First-principles data

| Crystal | Space group | Case | expt. | Method | Remark | Result |
|---|---|---|---|---|---|---|
| Ag2In4LiNaS8 | #5 | biaxially strained by +4.5% in the (001) plane, cell otherwise fixed | - | PBEsol | - | conduction-band effective mass 0.16 m₀ |
| Hf2S7SeSn2 | #1 | under biaxial strain of +1% in the (001) plane | - | PBEsol | - | unit-cell edge length a 5.991 Å; b lattice parameter 6.431 Å; cell length c 6.375 Å; crystal density 6.075 g/cc; mean NN distance 2.552 Å; shortest S–neighbor distance in the first coordination shell 2.507 Å |
| ordered Ge0.75Si0.25 | #160 | under biaxial strain of -3% in the (10-10) plane | - | r²SCAN | - | conduction-band effective mass 0.28 m₀ |
| AgMo6S8 Chevrel phase | - | +0.75% uniaxial deformation along [1-100] | unstrained AgMo6S8 (Chevrel, R-3): band gap 0 eV (a metal, no gap) | PBE | - | theoretical VBM–CBM gap 0.0 eV |
| CuTi | #166 | - | - | SevenNet-l3i5 (machine-learned potential) | without LO-TO splitting | top zone-centre optical mode 172 cm-1 |
| Be4Se3S | P-43m | -3% biaxial strain in the (111) plane | - | LDA | doubtful; without LO-TO splitting | top zone-centre optical mode 698 cm-1 |
| GeN4Sn2 | #122 | at p = 16 GPa | - | HSE06@PBE | - | theoretical direct band gap 2.571 eV |
| AlGa6InN8 | #111 | under biaxial strain of +1% in the (001) plane | - | HSE06@PBE | - | theoretical direct band gap 2.733 eV |
| C3HfTaV | #164 | +1.6% uniaxial deformation along [0001] | - | rSCAN | - | theoretical VBM–CBM gap 0.0 eV |
| Bi2OSe2 | - | two-dimensional (2D) nanosheet, keeping the Bi2OS2 lattice | - | GLLB-SC | - | theoretical direct band gap 2.193 eV |
| Ta | Im-3m | - | volume 18.06 Å³/atom (diffraction) | rSCAN | - | atomic volume 18 Å3/atom |
| Mg3NiO6Tl | #167 | - | - | PBE+U | - | largest on-site spin moment 1.450 μB |
| GeSb2Se4 | - | sheet | - | HSE06@PBE | - | theoretical VBM–CBM gap 0.5 eV |
| KAg3Li4S4 | P-43m | - | - | PBE | - | formation energy -0.7 eV atom⁻¹ |
| BiNaP2Se6 | #4 | under biaxial strain of +0.5% in the (001) plane | - | revPBE+D3(BJ) | - | theoretical VBM–CBM gap 1.7 eV |
| Co2Fe2Ni | #160 | - | - | MEAM (force field) | - | Hill shear modulus 68.72 GPa; E_Hill 184.2 GPa; elastic constant C11 305.6 GPa; elastic constant C12 143.5 GPa; elastic constant C13 127.5 GPa; elastic constant C33 322.2 GPa |